Computed values

YTaO4 (I41md), (100) surface, 10.4 Å film by rMS-RPBEl -> computed energy gap 3.1 eV; vs experimental value: bulk YTaO4 (phase not stated): optical gap 5.1 eV (absorbance spectrum)
IrCo, thin film exposing the (010) face, ~8 Å thick ({0001} of the parent hexagonal lattice), outermost Co replaced by Ru by PBEsol+DMFT -> computed energy gap 0.0 eV
MnRhP (No. 62), (001) face, film thickness 3.5 Å by PBEsol+DMFT -> computed energy gap 0.0 eV
Cu4Bi4Hf2O8Se3S (Amm2) by HSE -> computed energy gap 1.3 eV
Ta$_{4}$Cr (No. 87), (100) face, film thickness 7.2 Å by r2SCAN+rVV10 -> computed energy gap 0.0 eV
AlAgPtY3Mg3 (No. 174) by HSEsol -> computed energy gap 0.0 eV
Ca6Si2SO (C2/m) by HSEsol -> computed energy gap 1.1 eV
VMoN$_{2}$ (No. 187), (11$\bar{2}$0) face, film thickness 8.4 Å by HSE -> computed energy gap 0.0 eV
KTaO$_{3}$ (No. 221) by AM05 -> computed energy gap 2.2 eV; vs experimental value: band gap 3.5 eV (perovskite, approximate)
RuO$_{2}$ (No. 12), (001) face, film thickness 10.8 Å by HSE -> computed energy gap 0.0 eV; vs experimental value: bulk RuO2 (P42/mnm): band gap 0 eV (a metal, no gap)
CuAsSe (No. 62), (100) face, film thickness 11.6 Å by HSE (remark: doubtful) -> computed energy gap 0.3 eV
RbUAuSe$_{3}$ (No. 63), (110) face, film thickness 7.9 Å by r2SCAN+SOC (remark: doubtful: differences from other cells or methods may come from unequal k-meshes, smearings or other settings) -> computed energy gap 0.6 eV
ScTe (No. 194), (11$\bar{2}$0) face, film thickness 8.1 Å by GGA-PBEsol -> computed energy gap 0.0 eV
Ca$_{6}$Sn$_{2}$O (No. 164) by HSE -> computed energy gap 0.4 eV
PtPd$_{3}$ (No. 187), (11$\bar{2}$0) face, film thickness 4.1 Å by HSE -> computed energy gap 0.0 eV
TaNb3P8 (P1) by HSE -> computed energy gap 0.0 eV